Simulation summary

r²SCAN+rVV10 run on monoclinic Pb1 S6 Sc2 Zr1 in C2/m, neutral S monovacancy (V_S), S-rich limit finished: defect formation energy = 3.82 eV
r2SCAN run on cubic N16 Th1 Y15 in Im-3m finished: surface energy of the lowest termination of the easiest face = 1.09 J/m², work function of the lowest termination of the easiest face = 1.91 eV
r2SCAN run on full-Heusler Fe2NbAl in Fm-3m finished: energy of formation = -0.22 eV per atom
r2SCAN run on tetragonal Al2 Co1 Ga1 in P4_2/mnm, (111) surface plane (remark: on the CoAl2 side of (111), next to Co) finished: barrier to splitting adsorbed H2 in r2SCAN = 0.02 eV, transition-state energy for splitting H2 in r2SCAN = -0.68 eV, energy of H2's fragments side by side in r2SCAN = -0.84 eV
HSEsol run on Mg6PtHf5I36 in P321 finished: calculated band gap = 2.27 eV
DD-r²SCANH with spin-orbit coupling run on tetragonal Ag2 S4 Si1 Zn1 in I-4 finished: excess of the least direct gap over the band gap by DD-r2SCANH = 0.16 eV
r²SCAN+rVV10 run on tetragonal Nd1 Sc1 Si1 in I4/mmm finished: density = 4.96 g/cm³, energy above competing phases = -28 meV/atom, states at Fermi level = 0.51 per eV per atom
r2SCAN run on rhombohedral Al1 In3 Pd4 in R3 finished: energy of formation = -0.62 eV per atom
an optimally tuned hybrid (PBE-based) run on hexagonal Cl3 Sc1 in P6_3/mmc finished: calculated excess of the least direct gap over the band gap, by the optimally tuned hybrid = 0.02 eV, tuned share of exact exchange at short range = 44.1 %, spread of the Wannier function that it's tuned on = 1.36 Å²
HSE06 run on orthorhombic Fr3 Sb1 Te3 in Pnma finished: calculated least direct gap = 2.23 eV
r2SCAN run on B3 ZnO finished: volume = 11.8 Å³ per atom [observed: ZnO (P63mc): volume = 11.80 Å³/atom (diffraction)]
HSE06+D3 run on tetragonal Ba2 Cu1 F1 Mg1 O2 Se1 in P4/nmm finished: calculated least direct gap = 2.73 eV, calculated band gap with spin-orbit coupling = 2.63 eV, density = 6.11 g/cm³, energy above competing phases = 36 meV/atom
r2SCAN run on trigonal Au2 C2 N1 Ti4 in P-3m1 finished: net moment = 0.00 μB per atom
r2SCAN run on hexagonal Er1 Ni1 Sc1 in P-62m, (10-11) surface plane, NM calculation finished: surface energy = 1.34 J/m²
a learned potential (on structures that it relaxed and DFT didn't) run on Pr2O3 in Ia-3, ion: H, by: interstitial, directions: 3 finished: migration barrier for interstitial H in all three directions, by a learned potential = 0.88 eV
r2SCAN run on LiMg15Al2Te18 in P-1 finished: bulk modulus = 29 GPa
r2SCAN run on tetragonal Ca3 Ga2 O12 Te2 in I4_1/acd finished: energy of formation = -2.15 eV per atom
r2SCAN run on orthorhombic Cs2 Cu1 Te4 V1 in Fddd finished: electronic permittivity by r2SCAN = 7.02
r2SCAN run on trigonal C5 Sn2 Zr6 in P-3m1 finished: density = 6.90 g/cm³, cohesive energy = 6.94 eV/atom, states at Fermi level = 0.186 per eV per atom
PBEsol run on CaNb2O4 in Cmm2 finished: energy of formation = -2.79 eV per atom
PBEsol run on Pd5Au4Sn in Cmmm, (131) surface finished: surface energy = 1.43 J/m²
r2SCAN run on cubic Ir7 Ti1 in Fm-3m, (331) surface plane finished: surface energy = 2.95 J/m²
r2SCAN run on TaIrAuAl in P4/nmm finished: volume = 15.9 Å³ per atom
r2SCAN run on tetragonal Na1 Ni1 O4 V1 in P4_122 finished: largest atomic moment = 1.62 μB, magnetisation = 0.00 T, lead of parallel spins over the best other order = -1 meV per magnetic atom